BaSiO3 (barium metasilicate) in P-1
functional: HSE06
calculated least direct gap: 5.94 eV

BeZnGe2N4 in I-4
functional: HSE06
calculated least direct gap: 3.86 eV
calculated band gap with spin-orbit coupling: 3.86 eV

pyrite FeS2 in Pa-3, no spin
functional: r2SCAN+rVV10
calculated least direct gap: 0.94 eV

MgNa2GeO4 in I-4
functional: r2SCAN
calculated least direct gap: 4.27 eV

TaNb2O6 in P42/mnm
functional: HSE06
calculated least direct gap: 0.75 eV
density: 7.21 g/cm³
energy above competing phases: 49 meV/atom

M-gadolinium tantalate
functional: HSE06
calculated least direct gap: 5.90 eV
calculated band gap with spin-orbit coupling: 5.72 eV

MgCaGe3O8 in R-3m, treated as non-magnetic
functional: r2SCAN
calculated least direct gap: 4.30 eV

Pb2TeS in R-3m
functional: HSE06
calculated least direct gap: 0.99 eV
calculated band gap with spin-orbit coupling: 0.26 eV

WLuO4 in P2/c
functional: HSE06
calculated least direct gap: 1.76 eV

Sr3N2 in Ia-3
functional: HSE06
calculated least direct gap: 1.21 eV
calculated band gap with spin-orbit coupling: 1.18 eV

rhombohedral lanthanum gallate
functional: HSE06
calculated least direct gap: 5.63 eV
calculated band gap with spin-orbit coupling: 5.49 eV
density: 7.26 g/cm³
energy above competing phases: 17 meV/atom
measured: LaGaO3 (Pnma): band gap = 4.4 eV; LaGaO3 (orthorhombic perovskite, Pnma): band gap = 4.4 eV; LaGaO3 (perovskite, Pnma): density = 7.208 g/cm³ (from unit-cell volume)

yavapaiite-type BaGeP2O8
functional: HSE06
calculated least direct gap: 6.65 eV